{"formula": "tetragonal Ti2RhAl", "sg": "P4/mmm, #123", "xc": "MACE-MPA-0 (machine-learned potential)", "remark": "doubtful: it relaxed to a cell whose proportions differ from the given one's by over 8%", "elastic modulus C44 [GPa]": 72.28, "ν (Hill average)": 0.391}
{"formula": "rhombohedral PbZnTe2", "sg": "R-3m, #166", "xc": "MACE-MPA-0 (machine-learned potential)", "average volume per atom [A^3/atom]": 29.2}
{"formula": "trigonal ordered ZnS0.5Te0.5", "sg": "P3m1, #156", "xc": "DFT (PBEsol)", "computed E_gap [eV]": 0.35, "observed": "ZnS0.5Te0.5 (alloy): band gap = 2.36 eV"}
{"formula": "B2 NiAl", "sg": "Pm-3m, #221", "xc": "EAM (force field)", "average volume per atom [A^3/atom]": 13.3, "observed": "volume = 11.96 Å³/atom (diffraction)"}
{"formula": "rhombohedral TiSi6C7", "sg": "R3m, #160", "case": "+0.75% biaxial strain parallel to (0001)", "xc": "MACE-MPA-0 (machine-learned potential)", "E_strain [meV atom⁻¹]": 1.878, "mean in-plane stress (negative in compression) [GPa]": 3.633}
{"formula": "AlGaAs2", "sg": "Cm", "case": "Cm order with 56% unlike pairs", "xc": "DFT (PBEsol)", "computed E_gap [eV]": 0.93}
{"formula": "monoclinic Ta2NbN3", "sg": "Cm, #8", "case": "-2.4% equibiaxial strain in (001), other strain components zero", "xc": "MACE-MPA-0 (machine-learned potential)", "E_strain [meV atom⁻¹]": 39.02, "mean in-plane stress (negative in compression) [GPa]": -25.55}
{"formula": "trigonal In3GaN3As", "sg": "P3m1, #156", "case": "+1% biaxial strain parallel to (11-20)", "xc": "SevenNet-0 (machine-learned potential)", "remark": "doubtful: it relaxed to a cell whose proportions differ from the given one's by over 8%", "average volume per atom [A^3/atom]": 17.5}
{"formula": "monoclinic In4Ga2N3As3", "sg": "Cm, #8", "xc": "PET-OMAD-S (machine-learned potential)", "remark": "without LO-TO splitting", "highest phonon wavenumber at q = 0 (without LO–TO splitting) [cm^-1]": 512}
{"formula": "orthorhombic PbTiO3", "sg": "Amm2, #38", "case": "+1.5% equibiaxial strain in (001), other strain components zero", "xc": "SevenNet-l3i5 (machine-learned potential)", "softest optical mode frequency at q = 0 (negative if unstable) [cm^-1]": 48.60}
{"formula": "trigonal GeSi2", "sg": "P-3m1, #164", "case": "-3.6% biaxial strain parallel to (0001)", "xc": "hybrid DFT (HSE06)", "computed E_gap [eV]": 0.45}
{"formula": "hexagonal WO3", "sg": "P6/mmm", "case": "+3% uniaxial strain along [1-100]", "xc": "DFT (PBEsol)", "average volume per atom [A^3/atom]": 15.4, "observed": "unstrained WO3 (P6/mmm): volume = 14.99 Å³/atom (diffraction)"}
{"formula": "tetragonal ordered In0.5Ga0.5As", "sg": "P-4m2, #115", "case": "cell parameters taken from InGaP2", "xc": "DFT (PBE)", "softest optical mode frequency at q = 0 (negative if unstable) [cm^-1]": 43.83}
{"formula": "cubic BaPbO3", "sg": "Pm-3m", "xc": "DFT (PBE)", "average volume per atom [A^3/atom]": 16.5, "observed": "BaPbO3 (C2/m): volume = 15.47 Å³/atom (diffraction)"}
{"formula": "CsLaS2", "sg": "R-3m", "case": "+2% biaxial strain in the (0001) plane", "xc": "PET-OMAD-S (machine-learned potential)", "E_strain [meV atom⁻¹]": 5.286, "mean in-plane stress (negative in compression) [GPa]": 1.323}
{"formula": "FeCoSi4", "sg": "R-3m", "case": "+2.4% uniaxial strain along [1-100]", "xc": "DFT (PBEsol)", "mean transverse normal strain [%]": -0.867}
{"formula": "orthorhombic Pd2NiSi6", "sg": "Immm, #71", "xc": "DFT (PBEsol)", "average volume per atom [A^3/atom]": 14.9}
{"formula": "trigonal ordered Sn0.75Si0.75Ge0.5C", "sg": "P3m1, #156", "case": "under uniaxial strain of +1% in the [1-100] direction, other dimensions fixed", "xc": "vdW-DF-cx", "mean density of states in a window of roughly ±0.4 eV centred on E_F [states/eV per atom]": 0.146}
{"formula": "cubic SrTiO3", "case": "6 GPa", "xc": "GW (G0W0@PBE)", "computed smallest valence-to-conduction band gap at the same k-point [eV]": 3.745, "observed": "SrTiO3 (perovskite, Pm-3m) at ambient pressure: smallest direct gap = 3.75 eV (ellipsometry)"}
{"formula": "orthorhombic ordered Mg0.2Cd0.2Hg0.6Se", "sg": "Imm2, #44", "xc": "DFT (PBEsol)", "softest optical mode frequency at q = 0 (negative if unstable) [cm^-1]": 20.63}
{"formula": "orthorhombic Fe5Co4Ni", "sg": "Cmmm, #65", "xc": "RPBE", "remark": "doubtful: it includes the strain energy of another functional's geometry", "formation enthalpy [eV per atom]": -0.03}
{"formula": "monoclinic ordered SnS0.25Se0.25Te0.5", "sg": "Pm, #6", "case": "+0.8% biaxial strain parallel to (001)", "xc": "GW (G0W0@PBE)", "computed E_gap [eV]": 0.93}
{"formula": "orthorhombic ordered GeS0.5Se0.5", "sg": "Pmn2_1, #31", "xc": "HSE06@PBE", "computed smallest valence-to-conduction band gap at the same k-point [eV]": 1.632, "observed": "GeS0.5Se0.5 (alloy, Pnma): smallest direct gap = 1.38 eV (polarised absorption and photoreflectance)"}
{"formula": "MgZnO2", "sg": "P3m1", "case": "+2% biaxial strain in the (0001) plane, other dimensions held", "xc": "DFT (PBE)", "softest optical mode frequency at q = 0 (negative if unstable) [cm^-1]": 133.8, "one-third of the trace of the high-frequency dielectric tensor": 3.847}